Computed values

VCoSi (space group F-43m) (-1% biaxial strain in the (001) plane) was studied in GGA-PBE (remark: doubtful), where its mean electron effective mass equals 0.32 electron masses.

Within DFT-LDA, MgCd2STe2 (space group Imm2) (+3% biaxial strain in the (100) plane) is found to have a calculated smallest direct gap of 0.322 eV.

Within PET-MAD-S 1.6 (machine-learned potential), ordered Si0.5Ge0.25Sn0.25 (space group Pmm2) (+4.5% shear strain between [100] and [001]) is found to have a lowest optical phonon at the zone centre (negative if imaginary) of 90.30 cm⁻¹.

Within rSCAN, CaTaBiO6 (space group F-43m) is found to have a calculated band gap of 1.44 eV.

Within GGA-PBE, NbP (space group P63/mmc) (started as NiAs type) is found to have a density of states within about 0.2 eV of the Fermi level of 0.434 states/eV per atom, a shear modulus (Hill average) of 107.9 GPa, a Young's modulus (Hill average) of 270.9 GPa, an energy relative to the I41md structure of 50.99 meV/atom, a Poisson's ratio (Hill average) of 0.256 and a longitudinal speed of sound in a polycrystal of 7.161 km/s.

SnGe2N4 (space group Imma) (+2% biaxial strain in the (001) plane) was studied in PET-OMAD-S (machine-learned potential), where its volume equals 11.3 Å³ per atom.

zinc-blende GaP (space group F-43m) was studied in DFT-LDA, where its volume equals 19.6 Å³ per atom. Experimentally, it has a volume of 20.24 Å³/atom (diffraction).

Within HSE06@PBE, ordered Ge0.125Si0.875 (space group I-42m) is found to have a calculated band gap of 1.06 eV.

cadmium metastannate (space group C2/m) was studied in DFT-LDA, where its lattice constant a equals 13.92 Å, its lattice constant b equals 3.259 Å, its lattice constant c equals 6.164 Å, its density equals 6.867 g/cm³, its mean distance to the nearest neighbour equals 2.035 Å and its β of the conventional cell equals 105.1 °. Experiment gives CdSnO3 (perovskite type, Pnma) a density of 7.615 g/cm³ (X-ray cell volume).

Within GW (G₀W₀@PBE), KLiAu2S2 (space group Amm2) (-0.8% biaxial strain in the (001) plane) is found to have a calculated band gap of 2.85 eV.

RbKLa2Te4 (space group C2/m) (+0.5% uniaxial strain along [001]) was studied in MACE-MPA-0 (machine-learned potential), where its energy relative to the unstrained cell equals 0.139 meV/atom and its uniaxial stress, positive in tension equals 0.219 GPa.

Within GGA-PBEsol, TiNbCo4 (space group Pmma) is found to have a lattice constant a of 4.662 Å, a lattice constant b of 4.660 Å, a lattice constant c of 6.592 Å, a density of 8.733 g/cm³ and a mean distance to the nearest neighbour of 2.448 Å.

NbReP (space group Pnma) was studied in GGA-PBEsol, where its calculated band gap equals 0.00 eV.

Within DFT-LDA, HgSiNAs (space group P3m1) is found to have a formation energy of 0.08 eV per atom.

Within MACE-MPA-0 (machine-learned potential), magnesium metastannate (space group R32) is found to have a volume of 11.6 Å³ per atom.

Within PET-MAD-S 1.6 (machine-learned potential), indium antimonide is found to have a volume of 35.0 Å³ per atom. In the lab, it shows a volume of 34.12 Å³/atom (diffraction).